compound, space group, lab value, theory, remark, formation energy from the elements [eV atom⁻¹]
ZrPo, P63/mmc, -, r²SCAN+SOC, -, -0.24
Sc2SeTe2, R-3m, -, r²SCAN+rVV10, -, -1.56
Mg-Sc-Ta compound Mg2Sc2Ta, I4/mmm, -, HSE06, doubtful: it includes the strain energy of another functional's geometry, 0.01
BaOsGeO6, P312, -, HSE06, doubtful: it includes the strain energy of another functional's geometry, -1.69
KNaTa2O6, Amm2, -, r2SCAN, doubtful: it includes the strain energy of another functional's geometry, -2.93
TaNb2ZrS8 (tantalum niobium zirconium sulfide), P-6m2, -, r²SCAN+D3(BJ), -, -1.33
BeZn3Te4 (beryllium zinc telluride), I-42m, -, PBEsol, -, -0.38
CsMgBiBr6 (cesium magnesium bismuth bromide), P-31c, -, PET-MAD-S 1.6 (machine-learned potential), -, -1.55
Ru-Rh compound RuRh, Pmma, -, r2SCAN, -, 0.03
ZrTe2, R-3m, "ZrTe2 (P-3m1): formation enthalpy -294.1 kJ/mol (powder, 298.15 K, fluorine combustion calorimetry)", r2SCAN, doubtful: it includes the strain energy of another functional's geometry, -1.06
K2PdS2 (potassium palladium sulfide), Pbam, -, rSCAN, doubtful: it includes the strain energy of another functional's geometry, -1.05
ordered Sn0.5Ge2.5N4, F-43m, -, RPA@r²SCAN, -, 0.01
C4H8N3O4As, P1, -, r2SCAN, doubtful: it includes the strain energy of another functional's geometry, -0.52
SrLi6Zn4, P-6m2, -, vdW-DF-C09, -, -0.05
Sc2Pt8As (scandium platinum arsenide), P4/mmm, -, OFR2, -, -0.89
SrMg5Bi4, P-3m1, -, r2SCAN, -, -0.53
IrSe2 (iridium selenide), P4_2/mnm, -, HSE06, doubtful: it includes the strain energy of another functional's geometry, -0.10
Mg-La-Pt-In compound MgLaPtIn3, Pmma, -, r2SCAN, -, -0.72
Sr2MnN2O8, C2/m, -, HSE06, -, -1.35
C6H9AlF3NO, P2_1/c, -, SevenNet-l3i5+D3(BJ) (machine-learned potential), -, -0.84
Ni-Cu compound NiCu, Pm-3m, -, revTPSS, -, 0.10
Re-Fe-Ni-Pd compound Re3Fe7Ni2Pd2, P4mm, -, PBEsol, -, 0.06
NiRuCu6, P4/mmm, -, r2SCAN, -, 0.18
BaCaHgAs2 (barium calcium mercury arsenide), Cmc2_1, -, PBEsol, -, -0.95